Computed values

KZnSb2 [P4/nmm, No. 129] / r²SCAN+rVV10 / atomic volume 29 Å³ per atom
Ti3Ni4Be5 [C2/m] / r²SCAN / atomic volume 11 Å³ per atom
K2CuMnCl6 [Pbam, No. 55] / r²SCAN+rVV10 / atomic volume 23 Å³ per atom
RbAcSn2O6 [P4/mmm] / r²SCANh / atomic volume 14 Å³ per atom
PbMgBr4 [P2/c, No. 13] / r²SCAN+rVV10 / atomic volume 30 Å³ per atom
rubidium metaphosphate (RbPO3) [P2_1, No. 4] / GGA-PBE / atomic volume 20 Å³ per atom; vs lab value: RbPO3 (P21/c): volume 16.50 Å³/atom (diffraction)
Li3Ag4F5 [P-3m1, No. 164] / r²SCAN / atomic volume 11 Å³ per atom
cesium gadolinium sulfate (CsGd(SO4)2) [R32, No. 155] / r²SCAN / atomic volume 17 Å³ per atom
CsVF4 [Pmmn] / r²SCAN+U / atomic volume 16 Å³ per atom
ScInF6 [Imma, No. 74] / r²SCAN / atomic volume 21 Å³ per atom
FeOsF6 [P-1, No. 2] / r²SCAN+U / atomic volume 13 Å³ per atom
silver gallium telluride (AgGaTe2) [I-42d, No. 122] / GGA-PBE / atomic volume 32 Å³ per atom; vs lab value: volume 29.51 Å³/atom (diffraction)
SrMnO2 [P2/m] / r²SCAN+U / atomic volume 14 Å³ per atom
inverse spinel cadmium stannate [Imma, No. 74] / r²SCAN / atomic volume 14 Å³ per atom; vs lab value: Cd2SnO4 (Pbam): volume 12.51 Å³/atom (diffraction)
CsTlSnTe3 [Cmcm, No. 63] / r²SCAN+rVV10 / atomic volume 41 Å³ per atom
MnPtBe2 [P4/mmm] / r²SCAN / atomic volume 11 Å³ per atom
NaMg4As3 [R-3m, No. 166] / r²SCAN+rVV10 / atomic volume 23 Å³ per atom
K2V4O9 [P-1, No. 2] / r²SCAN+U / atomic volume 16 Å³ per atom
Sb6O13 [C2, No. 5] / r²SCAN / atomic volume 15 Å³ per atom
ZnBeCl4 [I-4, No. 82] / GGA-PBE / atomic volume 25 Å³ per atom
SmRhIn2 [Cmcm, No. 63] / r²SCAN / atomic volume 22 Å³ per atom; vs lab value: volume 21.79 Å³/atom (diffraction)
Sr2MnO3(OH) [P2_1, No. 4] / r²SCAN+U / atomic volume 13 Å³ per atom
PdPb7 [I4/m, No. 87] / r²SCAN / atomic volume 29 Å³ per atom
MnReCl6 [R3, No. 146] / r²SCAN+U / atomic volume 26 Å³ per atom
URuSb2 [P4/nmm, No. 129] / r²SCAN / atomic volume 23 Å³ per atom
scandium tungstate (Sc2W3O12) [R3, No. 146] / r²SCAN / atomic volume 20 Å³ per atom; vs lab value: Sc2W3O12 (Pbcn): volume 18.19 Å³/atom (100 K, diffraction)
TlAgCd2S4 [I-4, No. 82] / GGA-PBEsol / atomic volume 25 Å³ per atom
Th2Co15Ni2 [R-3m, No. 166] / r²SCAN / atomic volume 13 Å³ per atom
SbAsTe2I2 [C2/m] / r²SCAN+rVV10 / atomic volume 34 Å³ per atom
ordered Ba0.2Sr0.8S [P4/mmm, No. 123] / r²SCANh / atomic volume 29 Å³ per atom
ThP7 [P212121] / r²SCAN / atomic volume 19 Å³ per atom
CaCu2O4 [Cmmm, No. 65] / r²SCAN / atomic volume 13 Å³ per atom